Simulation summary

Within SevenNet-0 (machine-learned potential), NiPdPtTe6 (P312, trigonal) is found to have a formation energy from the elements of -0.36 eV per atom.
Within r2SCAN, PbSe2Sn2Te(11-20) (P3m1, trigonal) (4.3 Å thin film) is found to have a calculated band gap Eg of 1.38 eV.
Ag5MgSc4 (P4/mmm, tetragonal) was studied in vdW-DF3-opt2, where its density of states N(E) averaged over approximately EF ± 0.2 eV equals 0.798 states/eV per atom.
Within LDA, Co2Ga5La(010) (Immm, orthorhombic) (10.2 Å thin film) (remark: doubtful: it includes the strain energy of another functional's geometry) is found to have a surface energy of 1.51 J/m².
Within PBEsol+DMFT, neutral antisite S on the Ni sublattice (site 2 of 2) in Cs2Ni3S4 (Fmmm, orthorhombic) (36-atom simulation cell) is found to have a maximum long-time d-shell magnetic moment in the paramagnetic phase of 0.035 Bohr magnetons and a highest instantaneous on-site magnetic moment of the d electrons of 0.958 Bohr magnetons.
AuBr4K2 (P4/mmm, tetragonal) was studied in PET-OMAD-S (machine-learned potential), where its mean atomic volume equals 32.9 Å³ per atom.
Within rMS-RPBEl, neutral antisite Sn on the Mg sublattice (site 3 of 5) in InMg12Sn3 (P4/mmm, tetragonal) (32-atom simulation cell) is found to have a density of states N(E) averaged over approximately EF ± 0.4 eV of 0.362 states/eV per atom.
Within r2SCAN, a neutral Sb monovacancy in Au2SbY5 (I4/mcm, tetragonal) (32 atoms per supercell, pure elements as reference) is found to have an E_form of 4.10 eV.
Within r2SCAN+D3(BJ), Ge3S4Se4Sn (P1, triclinic) is found to have a mean atomic volume of 27.1 Å³ per atom.
W at the Y position in wakefieldite (yttrium orthovanadate) (1-in-6 replacement) was studied in r2SCAN, where its calculated largest energy gap near the Fermi level equals 2.364 eV and its calculated E_gap (HOMO-LUMO) equals 0.000 eV. Experimentally, undoped YVO4 (I41/amd) has a band gap of 3.78 eV (optical absorption).
InPt8(001) (I4/mmm, tetragonal) (5.9 Å thin film) was studied in mBEEF, where its density of states N(E) averaged over approximately EF ± 0.2 eV equals 1.114 states/eV per atom.
W at the Hf position (8-fold site) in Ge3Hf5 (P63/mcm, hexagonal) (1-in-20 replacement) was studied in r2SCAN+rVV10+SOC, where its density of states N(E) averaged over approximately EF ± 0.4 eV equals 0.485 states/eV per atom.
Within HSE12s, Mo substituting for Mn in MnAgIn2Te4 (I-42m) (1 in 4) is found to have a net μ_spin per cell of 17.76 Bohr magnetons and a maximum local spin moment of 4.669 Bohr magnetons.
Within r2SCAN, La3Ni14Y (R3m, rhombohedral) is found to have a mean atomic volume of 14.5 Å³ per atom.
CoPtZr4(100) (I422, tetragonal) (9.7 Å thin film) was studied in r2SCAN, where its average nearest-neighbor distance ⟨dNN⟩ equals 2.614 Å, its distance between the top and bottom atomic planes of the slab equals 8.438 Å and its min. internuclear distance equals 2.451 Å.
Within MVS, a neutral S monovacancy in Ag3S4Zr (P-43m, cubic) (32-atom simulation cell) is found to have a density of states N(E) averaged over approximately EF ± 0.4 eV of 0.523 states/eV per atom.
Within r2SCAN, a neutral Mn monovacancy in α-PbO2-type manganese difluoride (supercell size: 24 atoms, chemical potential limit: F-rich) is found to have an E_form of -4.69 eV.
Within HSE06, a neutral O monovacancy (next to 1 Al, 2 Ga and 1 Mg) in AlGa3Mg2O8 (C2/m, monoclinic) (28-atom simulation cell) is found to have a calculated largest energy gap near the Fermi level of 2.892 eV and a calculated E_gap (HOMO-LUMO) of 2.892 eV.
A neutral H interstitial defect in PtV15 (Pm-3m, cubic) (supercell size: 32 atoms, chemical potential limit: V-rich) was studied in PET-OMat-S (machine-learned potential), where its E_form equals -0.16 eV.
Al at the In position in Cl6Cu2InTl (R-3, rhombohedral) (1-in-4 replacement) was studied in PBEsol, where its energy of substitution equals -1.45 eV.
Within r2SCAN+SOC, a (0001)-oriented film of Al4Ir2Mn (thickness: approx. 13 Å, indexing: ordered cell) is found to have a density of states N(E) averaged over approximately EF ± 0.2 eV of 0.392 states/eV per atom, a maximum local spin moment of 3.466 Bohr magnetons and a magnitude of the largest atomic orbital magnetic moment of 0.035 Bohr magnetons.
Sn at the Ga position (site 2 of 3) in CuGa4La2Rh3 (P-4m2, tetragonal) (1-in-16 replacement) was studied in r2SCAN+SOC, where its energy of substitution equals 0.27 eV.
Within PBEsol, S at the As position (site 2 of 6) in As6GaIn6P (Cm, monoclinic) (1-in-18 replacement) (remark: doubtful) is found to have an energy of substitution of -0.35 eV.
Ta6AuSb (P-4m2) was studied in SevenNet-l3i5 (machine-learned potential), where its polycrystalline shear modulus in the Voigt-Reuss-Hill approximation equals 52.20 GPa, its E_VRH equals 143.4 GPa, its stiffness matrix element C11 equals 305.9 GPa, its stiffness matrix element C12 equals 131.3 GPa, its stiffness matrix element C13 equals 130.4 GPa and its stiffness matrix element C33 equals 310.4 GPa.
Neutral antisite Ca on the In sublattice in Ca5InSi2 (Fmmm, orthorhombic) (32-atom simulation cell) was studied in r2SCAN, where its density of states N(E) averaged over approximately EF ± 0.4 eV equals 0.486 states/eV per atom.
Within GAM, CNb2Se2 (P-3m1, trigonal) is found to have a calculated band gap Eg of 0.00 eV.
As5Bi3Te6 (Pm, monoclinic) was studied in SG4, where its calculated band gap Eg equals 0.00 eV.
Al2MgO6Ti (R3, rhombohedral) was studied in HSE06, where its calculated largest energy gap near the Fermi level equals 5.316 eV and its calculated E_gap (HOMO-LUMO) equals 5.316 eV.
Ag2Cu7 (C2/m, monoclinic) was studied in EAM (force field), where its mean atomic volume equals 13.1 Å³ per atom.
A neutral N interstitial in cubic hafnium(IV) nitride (I-43d, cubic) (28-atom simulation cell) was studied in r2SCAN, where its maximum displacement of a host atom from its unrelaxed position equals 0.739 Å.
AsBaFMg(100) (P4/nmm, tetragonal) (8.7 Å thin film) was studied in SevenNet-l3i5+D3(BJ) (machine-learned potential), where its surface energy equals 0.83 J/m².
Mn at the Rh position in L12 Rh3V (1-in-24 replacement) was studied in PBEsol, where its energy of substitution equals 0.37 eV.